Computed values

| compound | symmetry | functional | Eg (r2SCAN, no SOC) [eV] | experimental value |
|---|---|---|---|---|
| SrMgGe | Pnma, orthorhombic | DFT (r2SCAN) | 0.32 | - |
| Y6SeO12 | R-3 | DFT (r2SCAN) | 2.76 | - |
| TlBiSe2 | R-3m, rhombohedral | DFT (r2SCAN) | 0.38 | - |
| RbPb2Ta3O10 | P4/mmm, tetragonal | DFT (r2SCAN) | 2.44 | - |
| RaLaBr5 | C2/c | DFT (r2SCAN) | 3.59 | - |
| SnP4O12 | C2/c, monoclinic | DFT (r2SCAN) | 3.84 | - |
| CsRbGeBr4 | I4mm | DFT (r2SCAN) | 1.28 | - |
| C13H10N2O3 | P-1 | DFT (r2SCAN) | 1.94 | - |
| KGa2VO6 | C2/c, monoclinic | DFT (r2SCAN) | 3.36 | - |
| Y3SbO7 | Cmcm, orthorhombic | DFT (r2SCAN) | 3.84 | - |
| SnO2Se2Cl8 | C2/c, monoclinic | DFT (r2SCAN) | 3.15 | - |
| Tl6TeO12 | R-3, rhombohedral | DFT (r2SCAN) | 0.07 | - |
| NaPtAtO6 | P312, trigonal | DFT (r2SCAN) | 0.90 | - |
| Ca3Ga2As4 | C2/c | DFT (r2SCAN) | 0.96 | - |
| Nb2FePdSn2 | I-42d, tetragonal | DFT (r2SCAN) | 0.66 | - |
| CsScH2As2O8 | P21/c, monoclinic | DFT (r2SCAN) | 4.79 | - |
| RbAu(IO3)4 | C2, monoclinic | DFT (r2SCAN) | 2.64 | band gap = 2.5 eV |
| Rb2PdCrS4 | Fddd, orthorhombic | DFT (r2SCAN) | 0.40 | - |
| C14H10Br2N2 | P21/c, monoclinic | DFT (r2SCAN) | 2.30 | - |
| CaBi2Te4 | R-3m | DFT (r2SCAN) | 1.07 | - |
| BaSbO3 | C2/m | DFT (r2SCAN) | 1.04 | BaSbO3 (breathing-distorted cubic perovskite, Fm-3m): smallest direct gap = 2.54 eV (powder, 300 K, diffuse reflectance spectroscopy) |
| K2Pt(CN)4Br2 | P21/c, monoclinic | DFT (r2SCAN) | 2.25 | - |
| TlCdRhCl6 | P312, trigonal | DFT (r2SCAN) | 1.86 | - |
| KBa2AsO | P4/mmm, tetragonal | DFT (r2SCAN) | 0.76 | - |